We ran DFT-PBEsol on B2Al2P3Sb in Amm2 and found that its mean atomic volume is 17 Å^3/atom. When AlGa$_{4}$O$_{12}$Sc$_{3}$ in R3 is calculated with DFT-PBEsol, the mean atomic volume is 10 Å^3/atom. We ran DFT-r2SCAN on L12-ordered NiPd$_{3}$ (remark: doubtful) and found that its mean atomic volume is 14 Å^3/atom. We ran DFT-PBEsol on TiNiSi4 in R-3m and found that its mean atomic volume is 14 Å^3/atom. When Cd$_{2}$HgTe$_{5}$Zn$_{2}$ in Cm is calculated with DFT-r2SCAN, the mean atomic volume is 32 Å^3/atom. When ordered Sn$_{0.5}$Ge$_{0.5}$N in Ima2 is calculated with optB88-vdW, the mean atomic volume is 15 Å^3/atom. When ilmenite-type NaNbO$_{3}$ in R$\bar{3}$ is calculated with MACE-MPA-0+D3(BJ) (machine-learned potential), the mean atomic volume is 13 Å^3/atom. Experimentally, it has a volume of 12.83 Å³/atom (diffraction). When AuPd in R$\bar{3}$m is calculated with DFT-PBE, the mean atomic volume is 17 Å^3/atom.